Computed values

Ba4SnS5 [No. 87] was studied in r2SCAN+rVV10, where its cell volume per atom equals 31.0 Å3/atom. Within r²SCAN, SmMn2O5 [Pbam] is found to have a cell volume per atom of 11.2 Å3/atom. HfGeTe3 [No. 62] was studied in r2SCAN+rVV10, where its cell volume per atom equals 31.6 Å3/atom. Ti2AsTe2 [No. 166] was studied in r2SCAN+rVV10, where its cell volume per atom equals 23.0 Å3/atom. Within vdW-DF-cx, BiInSeS2 [P21/m] is found to have a cell volume per atom of 26.0 Å3/atom. monoclinic SiP2O7 was studied in r2SCAN+rVV10, where its cell volume per atom equals 10.7 Å3/atom. Experiment gives SiP2O7 (P21/c) a volume of 10.88 Å³/atom (diffraction). Within r²SCAN, ScPt2In2 [No. 164] is found to have a cell volume per atom of 20.0 Å3/atom. Within r²SCAN, Sc3Si2 [No. 127] is found to have a cell volume per atom of 19.4 Å3/atom.